DFT (PBEsol) gives the N_O defect in CoPtO₂ (R-3m) (12.5% N) (remark: doubtful) a N(E) within ~0.4 eV of EF of 0.384 states/eV per atom. PBE+D3(BJ) gives a (110)-oriented surface of silicon(IV) oxide (I-4) (12.5 Å film) an E_vac − E_CBM of 4.42 eV. As measured, SiO2 (phase not stated) has an electron affinity of 0.9 eV. DFT (PBEsol) gives a (11-20)-oriented surface of Sn₄C₃Ge (P3m1) (9.4 Å film) an ionization energy of 4.45 eV. DFT-LDA gives the neutral Hᵢ defect in titanium disulphide (P-3m1) (27-atom cell, S-rich) (remark: doubtful: it includes the strain energy of another functional's geometry) an E_f of -0.09 eV. DFT (PBEsol) predicts that the Zn_Ga defect in ordered Ga₀.₂₅Al₀.₇₅As₀.₅Sb₀.₂₅P₀.₂₅ (Pm) (1 in 4) (remark: doubtful) has a substitutional energy of 0.47 eV. r2SCAN meta-GGA gives GaPt (P2₁3) a N(E) within ~0.2 eV of EF of 0.201 states/eV per atom. DFT (PBE) predicts that MoCr₃ (Fm-3m) has a N(E) within ~0.4 eV of EF of 0.774 states/eV per atom, a G_VRH of 115.4 GPa, a polycrystalline Young's modulus (Hill) of 300.7 GPa, a highest Gamma-point phonon wavenumber of the calculated cell of 268.6 1/cm, an unscreened plasma energy averaged over polarisation directions of 5.491 eV and a directionally averaged resistivity–mean free path product of 7.627 10⁻¹⁶ Ω m². AM05 predicts that sillimanite (Al₂SiO₅) has a calculated largest Eg near the Fermi energy of 5.049 eV and a calculated HOMO-LUMO gap of 5.049 eV. In experiments on Al2SiO5 (Pnma), the band gap is 9.1 eV (single crystal, XPS valence edge plus core-level electron energy loss onset).